We ran MACE-MPA-0 (machine-learned potential) on La₃RuZn₂ (P4/mmm) (-0.8% (001) biaxial strain) and found that its lowest zone-centre optic mode frequency (negative when imaginary) is 27.07 cm⁻¹.
We ran PBEsol on Nb₂Ru₃ (I4/mmm) and found that its DOS within ~0.4 eV of EF is 0.759 states/eV per atom and its Γ-point frequency of the computational cell's topmost phonon branch is 252.3 cm⁻¹.
We ran PBEsol on ordered Ga₀.₇₅In₀.₂₅P₀.₇₅Sb₀.₂₅ (Amm2) and found that its shear sound speed (polycrystalline) is 2.890 km/s and its Debye temperature from elastic constants is 334.6 K.
When LaNiAs (P6₃/mmc) is calculated with TM, the theoretical Eg is 0.00 eV.
When LaAg₂In₂ (Fmmm) is calculated with r2SCAN, the theoretical Eg is 0.00 eV.
When Ge2N2S (I4/mmm) is calculated with HSE06, the formation energy is 0.33 eV atom⁻¹.
We ran GFN1-xTB (tight binding) on YGa₆AlN₈ (P4̄2m) (remark: without LO-TO splitting) and found that its highest phonon wavenumber at q = 0 (without LO–TO splitting) is 559 cm⁻¹.
When beryllia (F4̄3m) is calculated with r2SCAN, the static dielectric constant ε0 is 6.9. Experimentally, BeO (P63mc) has a static permittivity of 6.4 (298 K, at 10 GHz).
When ZrV₅W₂ (I4/mmm) is calculated with PET-MAD-S 1.6 (machine-learned potential), the formation energy is 0.05 eV atom⁻¹.
When ordered SnS₀.₂Se₀.₈ (I4/mmm) is calculated with SevenNet-l3i5 (machine-learned potential), the second-order elastic constant C44 is 10.71 GPa, the ν_VRH is 0.317, the polycrystalline longitudinal elastic wave velocity vl is 3.672 km/s, the shear sound speed (polycrystalline) is 1.899 km/s and the Debye temperature from elastic constants is 210.4 K.
We ran optB88-vdW on galena (lead(II) sulfide) (+1% strain along the [110] axis, no transverse cell relaxation) (remark: without LO-TO splitting) and found that its highest phonon wavenumber at q = 0 (without LO–TO splitting) is 37 cm⁻¹. When unstrained PbS (Fm-3m) is measured, the highest zone-centre phonon is 65.04 cm⁻¹ (300 K, zone-centre TO phonon).
When ordered Ga₀.₅Al₀.₅As (R3̄m) is calculated with SOGGA, the DOS within ~0.2 eV of EF is 0.479 states/eV per atom, the Fermi velocity averaged over the Fermi surface is 7.609 10⁵ m/s, the intraband plasma frequency ωp (isotropic average) is 7.104 eV, the ab-plane unscreened plasma frequency is 6.876 eV, the intraband plasma energy for polarisation parallel to the c axis is 7.538 eV and the direction-averaged resistivity scaling figure of merit (ρ0λ) is 9.008 10⁻¹⁶ Ω m².
When Sr₂LaAgF₈ (I4/mmm) (fixed Ca₂LaAgF₈ cell) is calculated with RS-DDH, the theoretical direct band gap is 7.891 eV.
When NaAg3ZrSe4 (P-43m) is calculated with PBEsol, the second-order elastic constant C44 is 6.89 GPa, the ν_VRH is 0.370, the polycrystalline longitudinal elastic wave velocity vl is 3.099 km/s, the shear sound speed (polycrystalline) is 1.407 km/s and the Debye temperature from elastic constants is 157.8 K.
We ran MGGAC on RbK4CuO2Se (P4/mmm) (remark: doubtful) and found that its hole effective mass mh* harmonically averaged over directions is 3.752 m0.
When ScGa₂ (P6/mmm) is calculated with OFR2, the formation energy is -0.59 eV atom⁻¹.